First-principles data

We ran DFT (PBE) on a (0 1 0)-oriented surface of Ca2GaSn [Amm2] (film thickness 9.1 Å) and found that its work function is 3.0 eV.
When a (010) slab of Sn2GeSi (~8 Å thick, indexed on the ordered crystal's axes, outermost Ge replaced by C) is calculated with DFT-LDA, the work function is 4.4 eV.
When a (0001)-oriented surface of hexagonal NbSi2 (film thickness 8.8 Å) is calculated with DFT (PBE), the work function is 3.8 eV. Measurements on NbSi2 (P6222) find a work function of 4.19 eV (298 K).
We ran DFT (PBEsol) on a (11-20)-oriented surface of PtNi2CuAl6 [P3m1] (film thickness 8.2 Å) and found that its work function is 4.8 eV.
When a (1 0 0)-oriented surface of orthorhombic Cu2GeSe3 (film thickness 8.0 Å) is calculated with DFT (PBEsol), the work function is 5.1 eV.
When the (100) surface of TiMoSi2 [Pmn21] (5.9 Å film) is calculated with DFT (PBE), the work function is 4.4 eV.
When a (1 1 0)-oriented surface of CuAu-type NaBi (film thickness 12.2 Å) is calculated with DFT (PBEsol), the work function is 3.6 eV.
We ran r2SCAN+rVV10 on a sheet of HfTeSe and found that its work function is 4.9 eV.
When a (0001) film of CoCu2 (about 13 Å thick ({111} on the underlying cubic axes)) is calculated with rVV10, the work function is 5.1 eV.
When a (0 0 1)-oriented surface of NaCl-type HfC (film thickness 16.1 Å) is calculated with DFT-LDA, the work function is 4.5 eV. Experimentally, HfC (Fm-3m) has a work function of 3.4 eV.
We ran DFT (PBE) on the (010) surface of Hf2ZrMoC4 [C2/m] (6.5 Å film) and found that its work function is 3.6 eV.
We ran DFT-LDA on a 2D sheet of 1T-TaS2 (3-layer stack) and found that its work function is 5.2 eV. Experiment gives TaS2 (P-3m1) a work function of 5.2 eV.